DFT results

1. orthorhombic HfZr₂Pt₃Sn₃ (Amm2): HSE06 volume per atom 19.7 Å³/atom
2. rhombohedral KNbO₃ (R3m): r2SCAN (remark: without LO-TO splitting) maximum zone-center phonon frequency (no LO-TO splitting) 591 1/cm [observed: highest zone-centre phonon 600 cm⁻¹ (A1(TO) frequency)]
3. LaTiZnGe2 (I-4m2): SCAN mean density of states in a window of roughly ±0.2 eV centred on EF 0.455 states/eV per atom, spin polarization near the Fermi level 33.55 %, maximum spin magnetic moment on a single atom 0.325 μB
4. Sc2In3N5 (Imm2): r²SCAN+SOC orientationally averaged effective hole mass (harmonic average) 0.717 m₀
5. tetragonal Ag₃Sc₂Au₂Zn (P4̄m2): r2SCAN volume per atom 17.7 Å³/atom
6. rhombohedral Ta₆C₃N (R3): PBEsol electron-phonon resistivity at 300 K 67.5 μΩ cm
7. NiNbP2 (P63/mmc): r2SCAN volume per atom 14.0 Å³/atom [observed: NiNbP2 (Pnma): volume 13.78 Å³/atom (diffraction)]
8. tetragonal Mg₂SnGeN₄ (I4̄): PBEsol lowest optical phonon frequency at Γ (imaginary shown as negative) 196.3 1/cm, mean electronic dielectric constant ε∞ 5.715, mean long-wavelength refractive index 2.391, double refraction (ne − no) 0.096
9. tetragonal LaCoNiP₂ (I4̄m2), +2% (001) biaxial strain: PBEsol mean density of states in a window of roughly ±0.2 eV centred on EF 0.932 states/eV per atom, spin polarization near the Fermi level -30.09 %, maximum spin magnetic moment on a single atom 0.531 μB, strain energy 2.647 meV atom⁻¹, half-trace of the in-plane stress tensor (compression negative) 1.257 GPa
10. tetragonal Ti₂PtAu (P4/mmm): HSE06 mean density of states in a window of roughly ±0.2 eV centred on EF 0.802 states/eV per atom, avg. Fermi velocity vF 4.823 10⁵ m/s
11. orthorhombic BaSe₃ (Cmcm): HSE12s volume per atom 34.4 Å³/atom [observed: BaSe3 (P-421m): volume 28.15 Å³/atom (diffraction)]
12. CsCl-type RhHf: r2SCAN mass per unit volume 13.57 g cm⁻³, mean distance to the closest neighbouring atom 2.818 angstrom, a 3.253 angstrom, ⟨d⟩ from the Hf site to its 8 NNs 2.818 angstrom [observed: a = 3.227 Å (diffraction)]
13. hexagonal NaScTe₂ (P6₃/mmc): PBEsol (remark: doubtful) mean electronic dielectric constant ε∞ 9.986, mean long-wavelength refractive index 3.160
14. rhombohedral NaLaTe₂ (R3m): PBEsol stiffness matrix element C13 15.84 GPa, stiffness matrix element C33 48.66 GPa, stiffness matrix element C44 5.24 GPa, VRH Poisson's ratio 0.334, polycrystalline longitudinal sound velocity 2.911 km s⁻¹, transverse elastic wave velocity in the polycrystal 1.453 km s⁻¹
15. rhombohedral Pb₅SSeTe₃ (R3m): BEEF-vdW volume per atom 44.0 Å³/atom
16. RbKH2 (R3m): LMBJ theoretical minimum direct band gap 5.997 eV
17. tetragonal AlAs (P4₂/mnm): r2SCAN formation energy from the elements -0.56 eV atom⁻¹ [observed: AlAs (F-43m): formation enthalpy -29 kcal/mol]
18. tetragonal TaAgPtZn (I4̄m2): PET-OMat-S (machine-learned potential) shear modulus (VRH average) 25.27 GPa, E_Hill 72.22 GPa, stiffness matrix element C11 224.7 GPa, stiffness matrix element C12 112.8 GPa, stiffness matrix element C13 172.2 GPa, stiffness matrix element C33 180.6 GPa
19. TaPd2 (Immm): r²SCAN+rVV10+SOC volume per atom 15.4 Å³/atom [observed: volume 15.36 Å³/atom (diffraction)]
20. orthorhombic CrSi₂ (Fddd), +2% (001) biaxial strain: PBEsol volume per atom 11.8 Å³/atom [observed: unstrained CrSi2 (P6422): volume 12.02 Å³/atom (diffraction)]
21. trigonal ScCu₃In₂O₆ (P3̄m1): PET-MAD-S 1.6 (machine-learned potential) volume per atom 13.3 Å³/atom
22. monoclinic SnPb₃F₄Br₄ (Cm): rVV10 mean interatomic distance between tin and its 3 nearest neighbouring atoms 2.300 angstrom, mean interatomic distance between lead and its 3 nearest neighbouring atoms 2.462 angstrom
23. monoclinic Mg₄CdZnO₆ (C2/m): SevenNet-0+D3(BJ) (machine-learned potential) shear modulus (VRH average) 72.66 GPa, E_Hill 187.8 GPa, VRH Poisson's ratio 0.292, polycrystalline longitudinal sound velocity 6.991 km s⁻¹, transverse elastic wave velocity in the polycrystal 3.788 km s⁻¹, θD^el 581.4 K
24. tetragonal HfTiCu (I4mm): TM theoretical Eg 0.00 eV